{"compound": "MnRh2In", "space_group": "P4/mmm", "system": "+1% biaxial strain in the (001) plane", "method": "DFT (PBEsol)", "lowest optical phonon at the zone centre (negative if imaginary) [cm⁻¹]": 128.1}
{"compound": "AlB2Ni2", "space_group": "Cmmm, no. 65", "method": "MACE-MPA-0 (machine-learned potential)", "remark": "without LO-TO splitting", "top optical phonon [cm-1]": 820}
{"compound": "InNaS2", "space_group": "I-42d, no. 122", "method": "DFT (PBEsol)", "volume [Å³/atom]": 26.1, "measured": "InNaS2 (R-3m): volume 20.76 Å³/atom (diffraction)"}
{"compound": "IrSi2", "space_group": "Fm-3m, no. 225", "method": "BLYP", "density of states within about 0.2 eV of the Fermi level [states/eV per atom]": 0.377, "mean Fermi velocity [10⁵ m/s]": 7.607, "shear modulus (Hill average) [GPa]": 24.31, "Young's modulus (Hill average) [GPa]": 69.10, "elastic constant C11 [GPa]": 168.2, "elastic constant C12 [GPa]": 135.8}
{"compound": "CN3Si4", "space_group": "Cmmm, no. 65", "method": "revTPSS", "density of states within about 0.2 eV of the Fermi level [states/eV per atom]": 0.246}
{"compound": "AuCdF5", "space_group": "P-1, no. 2", "method": "GW (G0W0 from HSE06)", "computed smallest direct gap [eV]": 7.107}
{"compound": "Cu5Pd", "space_group": "P-62m, no. 189", "method": "r2SCAN meta-GGA", "energy of formation [eV/atom]": -0.04}
{"compound": "CCr2In", "space_group": "P63/mmc, no. 194", "method": "PET-OMat-S (machine-learned potential)", "energy of formation [eV/atom]": 0.00}
{"compound": "Ga3NiY4", "space_group": "Imm2, no. 44", "method": "DFT (PBEsol)", "energy of formation [eV/atom]": -0.60}
{"compound": "CoFe5Pd4", "space_group": "Cmmm, no. 65", "method": "DFT-LDA", "net moment [μB/atom]": 1.68}
{"compound": "In4Sn4SbP3", "space_group": "P-43m", "method": "PET-OMAD-S (machine-learned potential)", "remark": "without LO-TO splitting", "top optical phonon [cm-1]": 149}
{"compound": "cubic perovskite CuLaO3", "method": "DFT (PBEsol)", "volume [Å³/atom]": 11.2, "measured": "CuLaO3 (P4/mmm): volume 11.59 Å³/atom (diffraction)"}
{"compound": "CuFSeSr", "space_group": "P4/nmm, no. 129", "method": "DFT-LDA", "remark": "doubtful", "hole mass (harmonic mean over directions) [m_e]": 0.580}
{"compound": "NbW2", "space_group": "Fd-3m, no. 227", "system": "keeping the ZrW2 lattice", "method": "r2SCAN meta-GGA", "density of states within about 0.2 eV of the Fermi level [states/eV per atom]": 1.020, "shear modulus (Hill average) [GPa]": 73.26, "Young's modulus (Hill average) [GPa]": 195.9, "elastic constant C11 [GPa]": 273.4, "elastic constant C12 [GPa]": 163.9, "elastic constant C44 [GPa]": 89.09}
{"compound": "spinel cadmium gallium oxide", "system": "P = 4 GPa", "method": "GW (G0W0 from PBE)", "computed smallest direct gap [eV]": 3.426, "measured": "CdGa2O4 (Fd-3m) at ambient pressure: band gap 3.5 eV (powder, diffuse reflectance)"}
{"compound": "C6H4Br2S", "space_group": "P21/c, no. 14", "system": "P = 1.5 GPa", "method": "r²SCAN+D3(BJ)", "volume [Å³/atom]": 12.8, "measured": "C6H4Br2S (P21/c) at ambient pressure: volume 14.62 Å³/atom (173 K, diffraction)"}